First-principles data

| Compound | Space group | Case | Functional | Mean atomic volume [Å³ per atom] | measured |
|---|---|---|---|---|---|
| K5PtAgO2 | No. 123 | - | AM05 | 28 | - |
| U2Ir2Sn | No. 127 | - | DFT (PBEsol) | 20 | - |
| Cr3Te4 | No. 148 | - | DFT (r2SCAN) | 23 | - |
| Pb2AlNbO6 | Fm-3m | - | DFT (r2SCAN) | 12 | - |
| antifluorite Mg2C | - | (001) plane strained biaxially by -1.5% | hybrid DFT (HSE06) | 13 | - |
| Zr2Mo2CN3 | No. 44 | +0.5% axial strain in the [010] direction | DFT (PBEsol) | 11 | - |
| Mo3B4 | No. 71 | - | hybrid DFT (HSE06) | 9 | - |
| Ru2Te | No. 194 | - | DFT (PBEsol) | 17 | - |
| Cs4PtO4 | No. 12 | (001) plane strained biaxially by +3% | SevenNet-0 (machine-learned potential) | 27 | - |
| Rh6CoNiAl8 | No. 139 | (001) plane strained biaxially by -1.5% | DFT (PBEsol) | 13 | - |
| Cs2LiCrF6 | P-3m1 | - | DFT (PBEsol) | 17 | - |
| BaTiSn2O6 | No. 99 | - | DFT (PBEsol) | 13 | - |
| C2H8N4O3 | No. 14 | under an applied pressure of 2 GPa | rVV10 | 8 | C2H8N4O3 (P21/c) at ambient pressure: volume = 8.65 Å³/atom (293 K, diffraction) |
| CoPtCuAl6 | No. 99 | - | DFT (PBEsol) | 16 | - |
| Y4P3 | R-3m | at 4 GPa | DFT (PBEsol) | 23 | - |
| NbCo4Pt | F-43m | +3% biaxial strain in the (001) plane | DFT (PBEsol) | 12 | - |